formula  space group  case  measured  functional  remark  result
rhombohedral Hf₂Ti₂N₃  R3m  -  -  PET-OMat-S (machine-learned potential)  -  formation energy -1.5 eV/atom
trigonal Sn₃Ge₅  P3m1  under biaxial strain of +1% in the (0001) plane, other dimensions fixed  -  GFN1-xTB (tight binding)  -  elastic strain energy 2.440 meV per atom; ⟨σ∥⟩ (tension positive) 1.384 GPa
InGaAs2  P3m1  -1% biaxial strain in the (0001) plane  -  PET-OMat-S (machine-learned potential)  -  V/N 26 Å³/atom
orthorhombic CrB₄  Pnnm  -  -  r2SCAN+rVV10  -  N(E) within ~0.4 eV of EF 0.107 states/eV per atom
LaFeO3  R-3c  at 12 GPa  LaFeO3 (orthorhombic perovskite, Pnma) at ambient pressure: ordered moment 4.6 μB (for Fe)  SCAN  -  N(E) within ~0.2 eV of EF 0.365 states/eV per atom; spin polarization near EF -48.29 %; largest single-site spin moment (m_max) 3.167 μ_B
orthorhombic CoCu₂Sn  Pmmn  -  -  GGA-PBE  -  formation energy 0.1 eV/atom
TaWCo6  P-6m2  -  -  GGA-PBEsol  -  N(E) within ~0.2 eV of EF 0.954 states/eV per atom
YLaAl2O6  R3  -  -  MACE-MPA-0 (machine-learned potential)  -  stiffness matrix element C44 41.20 GPa; polycrystalline Poisson's ratio ν (Hill average) 0.312; longitudinal sound velocity vl (polycrystalline) 6.786 km s⁻¹; aggregate shear-wave velocity VS 3.546 km s⁻¹; elastic Debye temperature θD 515.2 K
InGaAl4N6  P3m1  +1.6% biaxial strain in the (11-20) plane  -  GGA-PBEsol  -  V/N 12 Å³/atom
trigonal ZnAl₂SnO₆  P-3m1  biaxial ε∥ = +2%, (0001) plane  -  LDA  -  theoretical E_gap 0.0 eV
rhombohedral TaNbMn₂Ru₄  R-3m  -  -  GGA-PBE  -  formation energy -0.2 eV/atom
tetragonal RbLaSn₂O₆  P4/mmm  -  -  WC  -  theoretical E_gap 1.3 eV
rhombohedral InFe₃O₆  R3  -  -  LDA  -  directional harmonic mean hole mass ⟨1/mh*⟩⁻¹ 1.656 mₑ; largest single-site spin moment (m_max) 3.759 μ_B
orthorhombic CrO₃  Ama2  -  optical gap 2.0 eV (crystalline)  r2SCAN+rVV10  -  theoretical E_gap 2.2 eV
Mg3Zn3W2N8  Pm  -1.5% biaxial strain in the (001) plane  -  GGA-PBEsol  -  V/N 12 Å³/atom
cubic CsRbW₄N₁₂  F-43m  using the CsRbW₄O₁₂ cell parameters  -  GGA-PBEsol  -  N(E) within ~0.4 eV of EF 0.775 states/eV per atom
rhombohedral TiRuO₃  R3c  under uniaxial strain of -1% in the [0001] direction  -  r²SCAN  -  elastic strain energy 0.365 meV per atom; axial stress under uniaxial loading (tensile positive) -1.064 GPa
zincblende GaSb  -  -  -  GGA-PBE  -  V/N 30 Å³/atom
monoclinic Mg₅CdO₆  C2/m  -  -  MACE-MPA-0 (machine-learned potential)  -  V/N 10 Å³/atom
Zn2SSe  P63mc  +3% biaxial strain in the (0001) plane, other dimensions held  -  Stillinger-Weber (force field)  -  lowest zone-centre optic mode frequency (negative when imaginary) 60.30 cm-1
SrCaAsCl  Pmmm  -  -  PET-OMat-S (machine-learned potential)  without LO-TO splitting  highest optical phonon frequency at Γ 221 cm-1
monoclinic Sn₃Ge₄Si₃  Cm  under biaxial strain of -3% in the (001) plane, other dimensions fixed  -  LDA  -  N(E) within ~0.2 eV of EF 0.088 states/eV per atom; elastic strain energy 23.47 meV per atom; ⟨σ∥⟩ (tension positive) -5.446 GPa
LiCoNbO4  P4322  -  -  PBE+U  -  lattice constant a 6.164 Å; lattice parameter c 8.481 Å
corundum-type In2O3  R-3c  -  In2O3 (cubic, Ia-3): electron mass 0.3 m_e  PBE+D3  -  effective mass of electrons 0.15 mₑ
α-HgS  -  -  HgS (β, F-43m): electron mass 0.028 m_e  GGA-PBEsol  -  effective mass of electrons 0.74 mₑ
monoclinic KScCd₂F₈  Cm  -  -  GGA-PBE  -  crystal density 3.310 g/cm3; mean NN distance 2.100 Å; lattice constant a 17.34 Å; cell length b 4.122 Å; lattice parameter c 6.549 Å; β (conventional cell) 98.95 °
hexagonal Mg₂Ni  P6₂22  -  -  GGA-PBE  -  N(E) within ~0.4 eV of EF 0.496 states/eV per atom
BaSrHf2O6  P4/mmm  -  -  PW91  -  effective mass of electrons 0.47 mₑ
rhombohedral ZnHgSTe  R3m  using the CdHgSTe cell parameters  -  GGA-PBE  -  mean NN distance 2.575 Å; avg. NN distance at the Zn site (4 neighbors) 2.671 Å
cubic CoSi  F-43m  -  CoSi (cubic, P213): formation enthalpy -100.5 kJ/mol, or -0.5208 eV/atom  GGA-PBE  -  formation energy 0.5 eV/atom
rhombohedral LuOF  R-3m  -  -  SevenNet-l3i5 (machine-learned potential)  -  V/N 13 Å³/atom
rhombohedral MgB₂ZrO₆  R-3  -  -  MACE-MPA-0 (machine-learned potential)  -  G_Hill 72.46 GPa; Hill-averaged Young's modulus 183.6 GPa; stiffness matrix element C11 288.6 GPa; stiffness matrix element C12 95.25 GPa; stiffness matrix element C13 70.52 GPa; stiffness matrix element C33 173.2 GPa